Computed values

| formula | symmetry | method | volume per atom [Å^3/atom] | measured |
|---|---|---|---|---|
| Au₄AgSr | Cmmm | GGA-PBE | 21.9 | - |
| In2Ga2As3Sb | R3m | PET-MAD-S 1.6 (machine-learned potential) | 27.1 | - |
| In₂Pd₅AgAu₂ | Pm | SevenNet-l3i5 (machine-learned potential) | 17.6 | - |
| LiAg3O2 | R-3m | MACE-MPA-0 (machine-learned potential) | 17.2 | LiAg3O2 (Ibam): volume 14.10 Å³/atom (diffraction) |
| Pb₃Sn₂Si₃ | Pm | DFT-LDA | 28.9 | - |
| Mg3CdZn2O6 | P3m1 | MACE-MPA-0 (machine-learned potential) | 10.5 | - |
| chalcopyrite ZnSiP₂ | - | MACE-MPA-0 (machine-learned potential) | 19.6 | - |
| Zr2Co2BiSb | P-4m2 | GGA-PBEsol | 18.8 | - |